| compound | space group | system | lab value | functional | remark | result |
|---|---|---|---|---|---|---|
| m-HfO2 | - | - | volume = 11.53 Å³/atom (diffraction) | r²SCAN | - | volume 11.5 Å³ per atom |
| tetragonal Nb4Ta26CsS4 | #139 | - | - | r²SCAN | - | density 13.15 g/cm³; energy above competing phases 9 meV/atom; cohesive energy 7.30 eV/atom; states at Fermi level 0.87 per eV per atom |
| tetragonal PrNaTe2 | #140 | - | - | HSE | 4f levels left out | theoretical band gap 0.50 eV |
| orthorhombic GaCu6O8 | #71 | - | - | r²SCAN+U+rVV10 | - | theoretical least direct gap 0.67 eV |
| (0001)-oriented rhombohedral Au3Ti3C2 surface | #166 | - | - | r²SCAN | - | surface energy 0.92 J/m² |
| (100)-oriented cubic MgK2Cl4 surface | #227 | - | - | r²SCAN+rVV10 | - | surface energy 0.30 J/m² |
| hexagonal Ni3Fe2Sr | #191 | - | - | r²SCAN | - | shear modulus 66 GPa; Young's modulus 166 GPa |
| cubic MoScBaRbO6 | #216 | - | - | TASK | - | theoretical band gap 2.42 eV |
| rhombohedral ordered Ga0.5Al0.5BO3 | #148 | - | - | r²SCAN | - | volume 8.2 Å³ per atom |
| cubic BiKSe2 | #227 | - | BiKSe2 (R-3m): optical gap = 1.09 eV (at room temperature, by diffuse reflectance, on a powder) | DD-r²SCANH with spin-orbit coupling | - | theoretical band gap 1.54 eV |
| orthorhombic Y3LaN4 | #31 | neutral N vacancy defect | - | r²SCAN | - | change of the net moment by a vacancy 0.00 μB |
| tetragonal Ti5Mg3Li2O3N5F2 | #123 | - | - | r²SCAN | - | density 4.33 g/cm³; energy above competing phases 50 meV/atom; cohesive energy 5.74 eV/atom; states at Fermi level 0.20 per eV per atom |
| (10-12)-oriented hexagonal BeTiGe surface | #194 | - | - | r²SCAN | - | surface energy 1.64 J/m² |
| cubic MoMgBa2O6 | #225 | - | - | r²SCAN+U | - | bulk modulus 134 GPa |
| (100)-oriented cubic InPt4Sm surface | #216 | - | - | r²SCAN | - | work function 3.57 eV |
| orthorhombic TiSmO2N | #26 | start: r²SCAN | - | G0W0 from r²SCAN | 4f levels left out | least direct gap by G0W0 from r2SCAN 3.12 eV; excess of the least direct gap over the band gap by G0W0 from r2SCAN 0.22 eV |
| monoclinic ZnNi9La4CsGe10 | #9 | - | - | r²SCAN | - | mean surface energy of the equilibrium shape 0.63 J/m²; share of the equilibrium shape on its main form of face 63 %; flatness of the equilibrium shape 3.48; elongation of the equilibrium shape 1; sphericity of the equilibrium shape 0.71; formation energy of a 5 nm particle -0.455 eV per atom |
| monoclinic Y4PoTe5 | #8 | - | - | r²SCAN+rVV10 | - | shear modulus 24 GPa; Young's modulus 58 GPa |
| orthorhombic Nb2MgO5 | #63 | - | - | r²SCAN | - | theoretical band gap 0.34 eV |
| trigonal ZnBaO2 | #152 | - | - | HSE | - | formation energy -2.11 eV per atom |
| rhombohedral AlMg2LiTeSe2S | #166 | - | - | r²SCAN | - | bulk modulus 35 GPa |
| hexagonal MgY4I | #187 | - | - | r²SCAN | - | shear modulus 20 GPa; Young's modulus 51 GPa |
| triclinic AlHf8Ge14O48As | #1 | treated as non-magnetic | - | r²SCAN | - | density 5.46 g/cm³; cohesive energy 5.88 eV/atom |
| Cu16Zn8Ge7SiS32 | P1 | no spin | - | r²SCANh | - | volume 18.5 Å³ per atom |
| LaMg2Si2 | P4/mmm | - | - | r²SCAN | - | bulk modulus 69 GPa |
| B1 SrO | - | - | density = 4.99 g/cm³ (cubic, single crystal, 300 K), cohesive energy = 247 kcal/mol (298 K) | r²SCAN | - | density 5.01 g/cm³; energy above competing phases -830 meV/atom; cohesive energy 5.29 eV/atom |
| monoclinic TiSO6H2 | #14 | - | - | HSE | - | theoretical band gap 4.69 eV |
| antifluorite K2O | - | - | - | r²SCAN | - | net magnetic moment 0.00 μB per atom |
| wurtzite GaAs | P63mc | - | GaAs (ZnS type, F-43m): band gap = 1.35 eV (298 K) | r²SCAN | - | theoretical band gap 0.96 eV |
| triclinic Tb2Ge2O7 | #1 | - | - | r²SCAN+rVV10 | - | formation energy -2.89 eV per atom |
| trigonal Ga2GeTe2 | #164 | - | - | r²SCAN+rVV10 | - | volume 28.8 Å³ per atom |
| hexagonal GaVTiC | #186 | - | - | r²SCAN | - | formation energy -0.72 eV per atom |